Calculated properties

1. tetragonal samarium vanadate (I4₁/amd): PBE bulk modulus K 119 GPa; vs experiment: bulk modulus 129 GPa (powder, high-pressure X-ray diffraction in methanol-ethanol-water)